Calculated properties

Y3BiSe4 (Pm-3m, #221) | MACE-MPA-0 (machine-learned potential) | bulk modulus: 68 GPa
CoNiSi4 (Pmmn), Cu substituting for Co, 1 in 4 | DFT-PBEsol | density of states within about 0.4 eV of the Fermi level: 0.202 states/eV per atom
open-framework Si (Si24), substitutional carbon impurity (site 3 of 3), substituted fraction x = 1/36 | DFT-PBEsol | lattice constant a: 3.775 Å | lattice constant b: 10.58 Å | lattice constant c: 12.53 Å | mean distance from the doped site to its 4 nearest neighbours: 1.974 Å | change in volume per atom: -3.358 %
TiCoGa5 (P4/mmm), W substituting for Ti, 1 in 4 | DFT-PBE | lattice constant a: 4.106 Å | lattice constant c: 6.448 Å | mean distance from the doped site to its 14 nearest neighbours: 2.890 Å | change in volume per atom: -0.158 %
InSe (Pnnm, #58), (010) surface plane, 5.6 Å thick film | DFT-PBE | surface energy: 0.47 J/m²
tetragonal SrTiO3 (I4/mcm, #140), (100) surface plane, 8.2 Å thick film | DFT-PBEsol | ionization potential: 6.21 eV [experimental value: SrTiO3 (cubic perovskite, Pm-3m): ionisation energy 7.5 eV ((001) face, photoelectron spectroscopy)]
quartz (SiO2) (P3_221, #154), (0001) surface plane, 5.5 Å thick film | PBE0@PBE | computed smallest direct gap: 6.385 eV [experimental value: bulk SiO2 (P42/mnm): optical gap 8.75 eV (single crystal, 290 K, optical absorption threshold)]
alpha-PbO2-type GeO2 (Pbcn, #60), neutral oxygen self-interstitial, periodic cell with 24 atoms | HSE06@PBE | computed widest gap near the Fermi level: 3.394 eV | computed gap between filled and empty levels: 3.394 eV [experimental value: undoped GeO2 (rutile, P42/mnm): optical gap 5.35 eV (direct-allowed transition)]
MoB-type WB | rev-vdW-DF2 (remark: doubtful: it includes the strain energy of another functional's geometry) | energy of formation: -0.38 eV per atom [experimental value: formation enthalpy -63 kJ/mol, or -0.326 eV/atom (α, tetragonal Bg α-MoB-type, 298 K)]
WHf3O8 (C222) | MACE-MPA-0 (machine-learned potential) | shear modulus (Hill average): 44.33 GPa | Young's modulus (Hill average): 121.7 GPa | highest zone-centre vibration of the computed cell: 686.1 cm⁻¹ | Poisson's ratio (Hill average): 0.373 | longitudinal speed of sound in a polycrystal: 5.144 km/s | transverse speed of sound in a polycrystal: 2.318 km/s
Cd3Br2Cl4 (P-1, #2) | PBE+D3(BJ) | bulk modulus: 19 GPa
MgCd2C3N6 (C2/m, #12) | DFT-PBEsol | volume: 12.3 Å³ per atom
SnGeBi4Se8 (Cm, #8), 2D sheet, 1 ML | rev-vdW-DF2 (remark: doubtful) | work function: 5.78 eV
SnGeSeTe (Pm, #6), neutral antisite selenium on the germanium sublattice (next to 1 Se and 2 Te), periodic cell with 32 atoms | DFT (LDA) | computed gap between filled and empty levels: 0.168 eV
AgPt (P4/mmm, #123) | SevenNet-l3i5 (machine-learned potential) | bulk modulus: 154 GPa
Cs2InAlCl6 (Fm-3m, #225) | DFT-HSE06 | computed band gap: 3.44 eV
Y4Ti3SnO14 (R-3m, #166) | HSEsol | computed band gap: 4.62 eV
ordered CoGe0.5Si0.5 (P2_1, #4), (001) surface plane, 4.5 Å thick film | DFT-PBEsol | surface energy: 2.15 J/m²
anatase-type IrO2 | DFT-r2SCAN | density of states within about 0.2 eV of the Fermi level: 0.580 states/eV per atom
alpha-BeO, neutral beryllium-site vacancy, periodic cell with 36 atoms | DFT-PBEsol | net spin moment of the cell: 2 μB | largest spin moment on one atom: 0.289 μB
HfPtSSe3 (Pm, #6), neutral hafnium-site vacancy, 24-atom supercell, elemental reference states | DFT-PBE (remark: doubtful: it includes the strain energy of another functional's geometry) | defect formation energy: 6.47 eV
Au (Fm-3m) | WC | volume: 17.1 Å³ per atom [experimental value: volume 16.88 Å³/atom (293 K, diffraction)]
TaNO (C2/m), (001) surface, 12.9 Å film | DFT-PBE | electron affinity: 4.35 eV
Cu2WP2Cl2, 2D sheet | r2SCAN+rVV10 (remark: doubtful) | electron affinity: 3.69 eV